DFT results

Crystal	Symmetry	System	Method	Remark	Result	expt.
NiMo2	I4/mmm	-	PBEsol	doubtful	c-axis unscreened plasma energy 4.488 eV; c-axis resistivity–mean free path product 6.780 10⁻¹⁶ Ω m²	-
TaRu3	P6_3/mmc	-	SCAN	doubtful: it includes the strain energy of another functional's geometry	energy difference ΔE with respect to the Pm-3m phase 14.83 meV per atom	-
W2MoO9	Cmmm	-	HSE06@PBE	-	calculated energy gap 1.86 eV	-
K2Na2OCl2	I4/mmm	-	PBEsol	-	crystallographic density D_x 1.937 g/cm³; mean nearest-neighbor separation 2.425 angstrom; length of lattice vector a 5.134 angstrom; lattice parameter c 13.73 angstrom; Cl-site bond distance averaged over the first neighbor shell 2.629 angstrom	-
Rb2PdAgF6	I4/mmm	-2% uniaxial deformation along [001]	PBEsol	-	volume per atom 16.0 Å³/atom	-
LiMg6GaO8	P4/mmm	+1% uniaxial deformation along [110]	PBE	-	volume per atom 9.6 Å³/atom	-
MgZn2O3	Cm	Cm-ordered, unlike-pair fraction 44%	rigid-ion Morse (force field)	-	volume per atom 11.8 Å³/atom	-
CdTe (cadmium telluride)	-	biaxially strained by -3% in the (001) plane	Stillinger-Weber (force field)	-	volume per atom 33.0 Å³/atom	unstrained CdTe (F-43m): volume 34.01 Å³/atom (diffraction)
Mo3ReS8	Imm2	pressurized to 1 GPa	PBE+D3(BJ)	-	DOS within ~0.4 eV of E_F 0.242 states/eV per atom	-
GaB12C2	R-3m	-	LDA	-	calculated energy gap 0.00 eV	-
PbCaTi2O6	P4/mmm	pressurized to 8 GPa	PBEsol	-	length of lattice vector a 3.835 angstrom; lattice parameter c 7.677 angstrom; crystallographic density D_x 6.457 g/cm³; mean nearest-neighbor separation 2.064 angstrom; mean distance d_avg of the 12 nearest atoms from the Pb site 2.753 angstrom	-
ordered W0.5Mo0.5STe	-	sheet	PBEsol	doubtful	electron affinity 3.28 eV	-
LaFeO3	R-3c	at 3 GPa	LDA	-	DOS within ~0.2 eV of E_F 0.470 states/eV per atom; spin polarization around the Fermi energy -64.68 %; maximum spin magnetic moment on a single atom 2.788 μ_B	LaFeO3 (Pnma) at ambient pressure: ordered moment 4.6 μB (for Fe)
vacancy-ordered double perovskite rubidium hexachlorostannate	-	-	r2SCAN	-	crystallographic density D_x 3.177 g/cm³; mean nearest-neighbor separation 2.702 angstrom; length of lattice vector a 10.16 angstrom; Cl-site bond distance averaged over the first neighbor shell 2.447 angstrom	a = 10.12 Å (K2PtCl6 type (J11))
ordered AlSe0.5S0.5	R3m	R3m-ordered, unlike-pair fraction 33%	PET-OMAD-S+D3(BJ) (machine-learned potential)	-	volume per atom 21.8 Å³/atom	-
ordered ZnSn0.5Ge0.5O3	C2/m	-1% uniaxial deformation along [001]	PBEsol	-	CBM effective mass 0.22 m0	-
LiPtGaCl6	P-31c	-	MACE-MPA-0 (machine-learned potential)	-	formation energy from the elements -0.96 eV per atom	-
KCr4O8	I4/m	-	r2SCAN	-	maximum spin magnetic moment on a single atom 2.440 μ_B	-
TaSiC2	P3m1	ε_biax = -1.5% in the (0001) plane, all other strains zero	PBEsol	-	mean nearest-neighbor separation 1.946 angstrom; minimum distance from C to its nearest neighbors 1.898 angstrom; d_max from C to its first coordination shell 2.145 angstrom	-
Pb2Pd	I4/mmm	-	r²SCAN+rVV10	doubtful: differences from other cells or methods may come from unequal k-meshes, smearings or other settings; without LO-TO splitting	highest phonon wavenumber at q = 0 (without LO–TO splitting) 109 cm-1	-
Ga2NP	R3m	-	BLYP	-	DOS within ~0.2 eV of E_F 0.080 states/eV per atom	-
GeO2	Cc	-	PBE	-	volume per atom 16.9 Å³/atom	GeO2 (P42/mnm): volume 9.26 Å³/atom (diffraction)
wurtzite zinc sulfide	P6_3mc	+3% strain along [1-100], no Poisson relaxation	LDA	-	CBM effective mass 0.17 m0	unstrained ZnS (P63mc): electron mass 0.28 m_e (experimental value quoted from Madelung's 1992 compilation)
ScGe2SbSe5	-	sheet, -1.5% equibiaxial in-plane strain	PBEsol	doubtful	electron affinity 3.99 eV	-
PbTiCSn	Pmm2	pressurized to 3 GPa	r2SCAN	-	DOS within ~0.2 eV of E_F 0.518 states/eV per atom	-
NiAl2O4 (nickel aluminate)	Fd-3m	-	PET-OMat-S (machine-learned potential)	-	modulus of rigidity (Hill average) 75.71 GPa; aggregate Young's modulus Y (VRH) 200.0 GPa; C11 246.4 GPa; C12 156.2 GPa; C44 107.2 GPa	-
SeVO4F	C2/c	-	PBE+U	-	total magnetic moment per atom 0.29 μ_B/atom	-
Sn2SSe3	-	sheet	PBEsol	-	electron affinity 5.33 eV	-
Hf5Si3	P6_3/mcm	-	PBE	-	volume per atom 18.5 Å³/atom	-
Ga2B3N4As	R3m	biaxially strained by -1.2% in the (0001) plane	PBE+D3(BJ)	-	volume per atom 9.2 Å³/atom	-
FeNi3CuAl3	P4mm	-	LDA	-	formation energy from the elements -0.48 eV per atom	-
Ru3HgC	Pm-3m	-3% strain along [110], no Poisson relaxation	PBE	-	DOS within ~0.2 eV of E_F 1.294 states/eV per atom; total energy per atom referenced to zero strain 15.06 meV per atom; longitudinal stress in uniaxial tension (+) or compression (−) -12.55 GPa	-